First-principles data

Al2In2GaAs2Sb3 (Pm, no. 6) by revTPSS (remark: doubtful: it includes the strain energy of another functional's geometry) => E_f -0.13 eV atom⁻¹
ZnInAlO4 (Imma, no. 74) by MACE-MPA-0+D3(BJ) (machine-learned potential) => E_f -2.21 eV atom⁻¹
Ta3Hf5Si8 (Pmm2, no. 25) by DFT (PBEsol) (remark: doubtful: it includes the strain energy of another functional's geometry) => E_f -0.44 eV atom⁻¹
RbTiPBr2 (P-6m2) by DFT (PBEsol) => E_f -1.07 eV atom⁻¹
HfNbCN (P3m1, no. 156) by SevenNet-l3i5 (machine-learned potential) => E_f -1.11 eV atom⁻¹
WMoSi4 (P4/mmm, no. 123) by DFT-LDA => E_f -0.50 eV atom⁻¹
CoNi3B2 (Fmm2, no. 42) by DFT (PBEsol) (remark: doubtful: it includes the strain energy of another functional's geometry) => E_f -0.37 eV atom⁻¹
BaPbCaWO6 (I-4, no. 82) by vdW-DF2 => E_f -2.82 eV atom⁻¹
AgGaO2 (P3m1, no. 156) by DFT (PBE) => E_f -0.92 eV atom⁻¹
PbSnSSe (R3m) by TPSS (remark: doubtful: it includes the strain energy of another functional's geometry) => E_f -0.52 eV atom⁻¹
In2GaAs3 (P3m1) by DFT (PBEsol) => E_f -0.21 eV atom⁻¹
LiScTe2 (R3m, no. 160) by SevenNet-0 (machine-learned potential) => E_f -1.01 eV atom⁻¹
Ta2Nb2C3 (R3m, no. 160) by DFT (PBEsol) => E_f -0.62 eV atom⁻¹
MoW2S3Se3, sheet by BLYP => E_f -0.67 eV atom⁻¹
monoclinic CuF2 by RPBE (remark: doubtful: it includes the strain energy of another functional's geometry) => E_f -1.36 eV atom⁻¹; vs experiment: formation enthalpy -542.7 kJ/mol (298 K)
vacancy-ordered double perovskite Rb2SnBr6 (Fm-3m, no. 225) by DFT (PBEsol) => E_f -1.38 eV atom⁻¹
Hf2ZrS4Se2 (C2/m) by PBE+D3(BJ) => E_f -1.57 eV atom⁻¹
pilsenite (Bi4Te3) (R-3m, no. 166) by SevenNet-l3i5 (machine-learned potential) => E_f -0.18 eV atom⁻¹
LaYO3 (P2/m, no. 10) by vdW-DF (remark: doubtful: it includes the strain energy of another functional's geometry) => E_f -3.79 eV atom⁻¹
Sc2O3 (R3m, no. 160) by DFT (PBEsol) => E_f -3.51 eV atom⁻¹; vs experiment: Sc2O3 (Mn2O3 type, Ia-3): formation enthalpy -1908.6 kJ/mol, or -3.9563 eV/atom (298 K)
Hf2ZrMoC4 (C2/m) by DFT (PBE) => E_f -0.72 eV atom⁻¹
Heusler TiRu2Al by DFT (PBEsol) => E_f -0.74 eV atom⁻¹
GeTiO3 (R-3, no. 148) by rev-vdW-DF2 => E_f -2.47 eV atom⁻¹
InSbTe3 (R3m), sheet, 1 layer by MACE-MPA-0 (machine-learned potential) (remark: doubtful: it includes the strain energy of another functional's geometry) => E_f -0.21 eV atom⁻¹
SnPbSi4C5Ge (Cm, no. 8) by LAK (remark: doubtful: it includes the strain energy of another functional's geometry) => E_f 0.59 eV atom⁻¹
HfSnS2Se2 (P2/m, no. 10) by rev-vdW-DF2 => E_f -0.94 eV atom⁻¹
BaFeNiAl9 (P-6m2) by DFT (r2SCAN) (remark: doubtful: it includes the strain energy of another functional's geometry) => E_f -0.37 eV atom⁻¹
Hf2Ta3Nb3C8 (Cm) by DFT (r2SCAN) => E_f -0.84 eV atom⁻¹
TaTi3Si4 (Pmmm, no. 47) by PET-MAD-S 1.6 (machine-learned potential) => E_f -0.45 eV atom⁻¹
MoTe2 (P21/m, no. 11) by DFT-LDA (remark: doubtful: it includes the strain energy of another functional's geometry) => E_f -0.27 eV atom⁻¹; vs experiment: formation enthalpy -84 kJ/mol (powder, 298.15 K, quoted from O'Hare and Hope)
AlGa2As3 (Cmc21, no. 36) by DFT (r2SCAN) => E_f -0.50 eV atom⁻¹
Ti5NbC3N3 (Cm) by DFT (PBEsol) => E_f -1.38 eV atom⁻¹